First-principles data

According to PBE+D3(BJ), Cl8 Hf1 Sn1 in P2, #3 (ε_[100] = -3%, uniaxial) has a maximum first-shell Hf–neighbour separation r_max of 2.664 Å and a ⟨ε_⊥⟩ of 0.962 %. At the rigid-ion Morse (force field) level, ordered Sn0.75Ge0.25O2 in Cmmm, #65 shows a volume of 11.3 Å³ per atom. At the LDA level, Pt in Fm-3m shows a DOS at E_F of 1.858 states/eV per atom and a ⟨v_F⟩ of 4.355 10⁵ m/s. At the PBEsol level, NiAs-type ScTe in P63/mmc (+3% biaxial strain in the (0001) plane, other dimensions held) shows a minimum optical phonon frequency ω_min at the Γ point (imaginary modes negative) of 110.8 cm-1. According to PBE+D3(BJ), CdI2-type platinum(IV) selenide has a theoretical density of 9.881 g/cm3, a ⟨d_NN⟩ of 2.526 Å, a lattice parameter a of 3.773 Å, a unit-cell parameter c of 4.813 Å and a mean Pt-site bond distance (CN = 6) of 2.526 Å. When it is measured, the density is 9.53 g/cm³ and a = 3.724, c = 5.062 Å (trigonal, C6). According to PET-OMat-S (machine-learned potential), Ti2NBr in P-6m2 (-1% biaxial strain in the (0001) plane) has an E_strain of 3.029 meV atom⁻¹ and an average of the two in-plane principal stresses (tension taken as positive) of -3.652 GPa. According to MACE-MPA-0 (machine-learned potential), ordered Ta0.5Nb0.5N in Imm2, #44 has a bulk modulus K of 337 GPa. According to PBE+U, K2 Nb4 Ni2 O13 in C2/m, #12 has a formation energy per atom of -2.63 eV/atom. At the GFN1-xTB (tight binding) level, WZ indium monophosphide shows a G_H of 24.78 GPa, an E_VRH of 66.27 GPa, an elastic modulus C11 of 101.7 GPa, an elastic modulus C12 of 53.71 GPa, an elastic modulus C13 of 43.21 GPa and an elastic modulus C33 of 126.8 GPa. Experimentally, InP (F-43m) has a shear modulus of 34.3 GPa (isotropic average of measured elastic constants) and a Young's modulus of 89 GPa. At the MACE-MPA-0 (machine-learned potential) level, Ge2 Nb1 O8 Y1 in I-4, #82 shows a minimum optical phonon frequency ω_min at the Γ point (imaginary modes negative) of 143.1 cm-1. At the PET-OMat-S (machine-learned potential) level, Ni1 Pt1 Ti1 in Imm2, #44 shows a bulk modulus K of 188 GPa. At the PET-OMat-S (machine-learned potential) level, Ca1 Cd1 Sn2 in P4/mmm, #123 shows a minimum optical phonon frequency ω_min at the Γ point (imaginary modes negative) of 47.66 cm-1.